First-principles data

In experiments on ZnO (P63mc), the volume is 11.90 Å³/atom (293 K, diffraction). At the PBE+D3 level, ZnO [F-43m] shows a V/N of 12.3 Å^3/atom. According to DFT (PBE), Hg2GaAlO4 [P2/m] (at 7.5 GPa) has a V/N of 12.5 Å^3/atom. When BP (sphalerite, F-43m) at ambient pressure is measured, the density is 2.97 g/cm³ (theoretical (X-ray) density). According to rev-vdW-DF2, boron monophosphide [P6_3/mmc, No. 194] (at 3 GPa) has an a-axis length of 3.193 angstrom, a c-axis lattice parameter of 6.646 angstrom, a calculated density of 2.365 g/cm³ and an average nearest-neighbor distance of 1.844 angstrom. When unstrained CdCO3 (R-3c) is measured, the volume is 11.39 Å³/atom (diffraction). According to DFT (PBEsol), otavite (cadmium(II) carbonate) (+4.5% (0001) biaxial strain) has a V/N of 11.7 Å^3/atom. Experiment gives unstrained CdS (sphalerite, F-43m) a band gap of 2.42 eV (298 K). At the DFT (PBE) level, cadmium monosulfide [P6_3mc, No. 186] (-0.5% (10-10) biaxial strain) shows a calculated band gap of 1.07 eV. At the DFT (PBEsol) level, SnTi3Se8 [P-4, No. 81] (at the lattice parameters of SnGe3Se8) shows an average nearest-neighbor distance of 2.403 angstrom and a ⟨d_NN⟩ (Ti site, 4-fold coordination) of 2.392 angstrom. According to EAM (force field), Ta3Mo2 [Fmmm, No. 69] has a polycrystalline shear modulus in the Voigt-Reuss-Hill approximation of 84.77 GPa, a VRH-averaged elastic modulus E of 225.2 GPa, a VRH Poisson's ratio of 0.328, a longitudinal acoustic velocity (polycrystalline average) of 4.797 km/s, a S-wave velocity of the polycrystalline material of 2.426 km/s and a Debye temperature derived from elastic moduli of 315.3 K. In the lab, ZnCu (Pm-3m) shows a volume of 12.77 Å³/atom (diffraction). According to PW91, β-brass (ZnCu) has a V/N of 12.8 Å^3/atom. According to DFT (PBEsol), HgZn2Se3 [Immm, No. 71] (at 5 GPa) has a V/N of 18.8 Å^3/atom. According to MACE-MPA-0 (machine-learned potential), HgZn5S3Se3 [P3m1, No. 156] has a polycrystalline shear modulus in the Voigt-Reuss-Hill approximation of 25.73 GPa, a VRH-averaged elastic modulus E of 67.28 GPa, a stiffness matrix element C11 of 97.85 GPa, a stiffness matrix element C12 of 39.53 GPa, a stiffness matrix element C13 of 34.47 GPa and a stiffness matrix element C33 of 112.0 GPa. At the HSE06@PBE level, Ba3HfZr2O9 [P4/mmm, No. 123] shows a calculated band gap of 5.04 eV. At the DFT (PBE) level, ordered Zn0.5Cd0.5Te [P-4m2, No. 115] shows a calculated minimum direct band gap of 0.684 eV.